Calculated properties

At the PBEsol level, CsMn2P2 [I4/mmm] (-1.6% biaxial strain in the (001) plane) shows a computed bandgap energy of 0.00 eV.

At the LDA level, NbMoSe2S2 [P3m1] (-1.5% uniaxial strain along [1-100]) shows an electronic DOS in a window of about ±0.2 eV centered on the Fermi energy of 0.471 states/eV per atom.

At the HSE06 level, an atomically thin sheet of CrCoS2I2 shows a largest atomic spin magnetic moment of 3.046 μB.

At the PBE level, LaInGe [P-6m2] shows a formation energy of -0.57 eV atom⁻¹.

At the rev-vdW-DF2 level, Ga2SbB3As6 [No. 156] shows a ρ_calc of 5.810 g/cm³, an average nearest-neighbor distance of 2.269 Å, a length of lattice vector a of 3.536 Å, a unit-cell edge length c of 19.62 Å and a ⟨dNN⟩ (Sb site, 6-fold coordination) of 2.895 Å.

At the PBE+D3(BJ) level, WSTe [No. 187] (remark: doubtful: the gap is so narrow that the bands may be crossed or inverted) shows a computed minimum direct band gap of 0.240 eV.

According to PBE+D3, TlSe [P63/mmc] has an electronic DOS in a window of about ±0.2 eV centered on the Fermi energy of 0.525 states/eV per atom and an average electron speed at the Fermi level of 5.507 10⁵ m/s.

At the PET-OMat-S (machine-learned potential) level, InB4P5 [Cm] shows a bulk modulus B of 123 GPa.

According to r2SCAN, Pb4Sb2S5Te2 [No. 166] has an electron effective mass of 0.13 m_0.

According to PBEsol+SOC, Pb4As [No. 139] ([100], [001] shear strain component = +4.5%) has an electronic DOS in a window of about ±0.2 eV centered on the Fermi energy of 0.511 states/eV per atom.

According to LDA, ZrCaO3 [No. 156] (ε_biax = +2% in the (0001) plane, all other strains zero) (remark: without LO-TO splitting) has a highest-frequency Γ mode without LO–TO splitting of 622 cm^-1.

At the LDA level, ordered Mg0.5Zn0.5Se [No. 156] (ordered, space group P3m1, 38% unlike pairs) (remark: doubtful: it includes the strain energy of another functional's geometry) shows an energy per atom referenced to the P3m1-ordered phase with 25% unlike pairs of 2.563 meV per atom.

At the rSCAN level, ZnGeAs2 [No. 115] shows a computed bandgap energy of 0.00 eV. When ZnGeAs2 (I-42d) is measured, the band gap is 1.15 eV.

At the PBE+D3(BJ) level, LiC [No. 71] (remark: without LO-TO splitting) shows a highest-frequency Γ mode without LO–TO splitting of 1872 cm^-1. When it is measured, the highest zone-centre phonon is 1872 cm⁻¹ (powder, Raman at room temperature).

According to PBEsol, Ru3Co [Imm2] (+1.5% uniaxial strain along [010]) has a length of lattice vector a of 2.653 Å, a b-axis lattice constant of 8.441 Å, a unit-cell edge length c of 4.532 Å, a ρ_calc of 11.85 g/cm³, an average nearest-neighbor distance of 2.583 Å and a shortest center-to-vertex distance in the Co coordination polyhedron of 2.580 Å.

At the TPSS level, Pd5Si6 [No. 15] (under 6 GPa) shows a computed bandgap energy of 0.00 eV.